Calculated properties

We ran rVV10 on C5H3Cl2N (space group No. 42) and found that its calculated minimum direct energy gap is 3.818 eV.

We ran HSE06 on C10H8I2N2Pd (space group C2/c) and found that its average electron effective mass is 2.38 m_e.

When LaAuO2 (space group No. 13) is calculated with MACE-MPA-0+D3(BJ) (machine-learned potential), the formation enthalpy is -2.27 eV/atom.

When FeCo2Ge (space group No. 123) (+1.6% biaxial strain parallel to (001), zero out-of-plane strain) is calculated with PBEsol, the net magnetic moment μ is 1.34 μB per atom. Experimentally, unstrained FeCo2Ge (full-Heusler, Fm-3m) has a saturation moment per atom of 1.385 μB.

When Y2W (space group No. 139) (pressurized to 2 GPa) is calculated with PBEsol, the lowest ω_opt(Γ) (< 0 if imaginary) is 104.8 1/cm.

We ran LDA on ferric bromide (space group No. 148) (remark: not the ground state) and found that its density of states within about 0.2 eV of the Fermi energy is 0.885 states/eV per atom and its spin polarisation near the Fermi level is -12.88 %.

When Ir2CuAl4 (space group No. 166) is calculated with PBEsol, the atomic volume is 14.6 Å³/atom.

When SrO6Br2 (space group No. 15) (with the lattice vectors of BaO6Br2) is calculated with r²SCAN, the nearest-neighbor distance averaged over all atoms is 1.775 Å and the average nearest-neighbor distance at the 10-coordinate Sr site is 2.827 Å.

We ran r²SCAN on Sc4SiSe2S (space group No. 69) and found that its cell parameter a is 7.629 Å, its b-axis lattice constant is 7.636 Å, its lattice parameter c is 10.86 Å, its density is 4.177 g/cm3 and its nearest-neighbor distance averaged over all atoms is 2.676 Å.

We ran LDA on BeCdSi2As4 (space group No. 82) and found that its hole effective mass (harmonic mean over directions) is 0.181 m_e.

We ran r²SCAN on Ir3Co4Ni (space group No. 99) (remark: doubtful) and found that its formation enthalpy is 0.06 eV/atom.

We ran HSE06 on PbSn4Se5 (space group No. 12) ((001)-plane biaxial strain: -1.2%) and found that its calculated bandgap is 0.00 eV.

When Nb6Re (space group No. 148) is calculated with PET-OMAD-S (machine-learned potential), the elastic constant C44 is 51.02 GPa, the ν_H is 0.391, the polycrystalline longitudinal elastic wave velocity v_l is 4.671 km/s, the polycrystalline transverse sound velocity is 1.980 km/s and the Debye temperature Θ_D from the average sound velocity is 259.0 K.

When Cu6Ge (space group R-3m) is calculated with GFN1-xTB (tight binding), the atomic volume is 14.6 Å³/atom.

We ran r²SCAN on SrNi2Ga5 (space group No. 71) and found that its formation enthalpy is -0.46 eV/atom.

We ran PET-OMAD-S (machine-learned potential) on Au3AsS4 (space group No. 121) and found that its formation enthalpy is 0.12 eV/atom.

We ran optB86b-vdW on C10H2CuF12O4 (space group No. 2) and found that its largest atomic spin magnetic moment is 0.564 μB.

When NaAgO2 (space group Pmmm) is calculated with MACE-MPA-0 (machine-learned potential) (remark: without LO-TO splitting), the highest Γ-point phonon frequency is 517 1/cm.

We ran LDA on lithium hexafluorostannate (space group No. 146) (with the lattice vectors of Li2PbF6) and found that its calculated bandgap is 5.16 eV.

When Ni7Ge3Si (space group P-6m2) is calculated with SevenNet-l3i5 (machine-learned potential), the B_0 is 182 GPa.

When Yb2AgAuIn4 (space group No. 38) (-1.5% [010] uniaxial strain) is calculated with PBEsol, the E(ε) − E(0) is 1.019 meV per atom and the σ (uniaxial, tension positive) is -0.864 GPa.

When Pd4Ag (space group No. 166) (+1% [11-20] uniaxial strain) is calculated with PBEsol+DMFT, the maximum PM-phase persistent d-shell moment is 0.156 μB, the largest instantaneous d-shell magnetic moment is 0.744 μB and the quasiparticle mass enhancement factor m*/m_b is 1.273.

When NbSn2S6 (space group No. 12) is calculated with LDA (VWN), the density of states within about 0.2 eV of the Fermi energy is 0.224 states/eV per atom.

When InGa5AsP5 (space group P3m1) is calculated with HSE06, the calculated minimum direct energy gap is 1.311 eV.